Calculated properties

KSb5S8 (Pc), cell and ions relaxed in r2SCAN+rVV10 by HSE06 → calculated energy band gap 2.20 eV; vs expt.: optical gap = 1.82 eV (crystalline)
half-Heusler TiCoSn by r2SCAN+D4 → ΔHf -0.29 eV atom⁻¹
ZnSeO3 (Pbca) by r2SCAN0 → calculated energy band gap 6.96 eV
monoclinic CuF2 by r2SCANh (remark: in its own antiferromagnetic order) → total magnetic moment per atom 0.00 μ_B/atom
perovskite KMgF3 (Pm-3m), on the r2SCAN structure by r2SCAN with independent particles and r2SCAN's gap, where absorption reaches 1 per μm (remark: by direct transitions alone, 0.32 eV above the indirect gap) → calculated optical band gap 8.62 eV
1T-TiSe2 by MS2 (remark: without LO-TO splitting) → ω_max(Γ) 309 cm^-1
B2 ZrCo (Pm-3m) by PBE0 → volume per atom 17.1 Å³/atom; vs expt.: volume = 16.29 Å³/atom (diffraction)
La3LuSe6 (Pnnm) by r2SCAN+D3 → ΔHf -2.32 eV atom⁻¹
NdScO3 (Pnma) by optB88-vdW → elastic modulus C33 280 GPa, elastic modulus C44 86.3 GPa, elastic modulus C66 102 GPa
chalcopyrite AgGaSe2 (I-42d) by SCAN → elastic modulus C33 70.7 GPa, elastic modulus C44 21.4 GPa, elastic modulus C66 29.1 GPa; vs expt.: C33 = 70.7 GPa (inelastic neutron scattering), C44 = 21.2 GPa (inelastic neutron scattering), C66 = 24.7 GPa (inelastic neutron scattering)
dimorphite (As4S3) by LAK → volume per atom 29.6 Å³/atom; vs expt.: volume = 26.28 Å³/atom (diffraction)
cubic CsSnCl3 (Pm-3m) by AM05 → a-axis lattice constant 5.572 Å; vs expt.: a = 5.504 Å (diffraction)
Heusler Fe2MnSi by HSEsol (remark: in its own antiferromagnetic order) → total magnetic moment per atom 0.00 μ_B/atom; vs expt.: saturation moment per atom = 0.4625 μB (2 K, spontaneous magnetization)
TmNi2B2C (I4/mmm) by B3LYP → ΔHf -0.52 eV atom⁻¹
Sr2CuO2Cl2 (I4/mmm) by B3LYP → volume per atom 18.8 Å³/atom; vs expt.: volume = 17.63 Å³/atom (diffraction)
monoclinic NiP2 (C2/c), on the r2SCAN structure by HSE06 → calculated energy band gap 1.10 eV; vs expt.: band gap = 0.5 eV (monoclinic, polycrystal, thermal gap, extrapolated to 0 K, resistivity versus temperature)
Ni2P (P-62m) by B3LYP → total magnetic moment per atom 0.00 μ_B/atom
Fe3C-type Pd3Si by AM05 → volume per atom 14.1 Å³/atom
trigonal Mg3Bi2 by vdW-DF2 (remark: from a calculation that gave no moduli) → elastic modulus C11 48.9 GPa, elastic modulus C12 25.5 GPa, elastic modulus C13 12.1 GPa, elastic modulus C33 54.8 GPa, elastic modulus C44 3.0 GPa, elastic modulus C66 11.7 GPa
claudetite (As2O3) (P2_1/c) by r2SCAN+D4 → a-axis lattice constant 4.540 Å, lattice parameter b 12.912 Å, lattice parameter c 6.710 Å, unit cell parameter beta 127.84 °; vs expt.: a = 4.546, b = 13.001 Å (X-ray diffraction, on the paper's own axes)
hexagonal Laves phase YOs2 by HSEsol → spin moment of osmium 0.17 μ_B
malayaite (CaSnSiO5) by HSE06 → a-axis lattice constant 6.722 Å, lattice parameter b 8.884 Å, lattice parameter c 7.195 Å, unit cell parameter beta 113.70 °; vs expt.: a = 6.668 Å (X-ray diffraction, on the paper's own axes)
AgAsSe2 (R-3m) by revPBE+D3 → ΔHf -0.10 eV atom⁻¹; vs expt.: AgAsSe2 (phase not stated): formation enthalpy = -54.4 kJ/mol (298 K, EMF)
K3B6O10Cl (R3m) by r2SCAN0 → calculated energy band gap 8.07 eV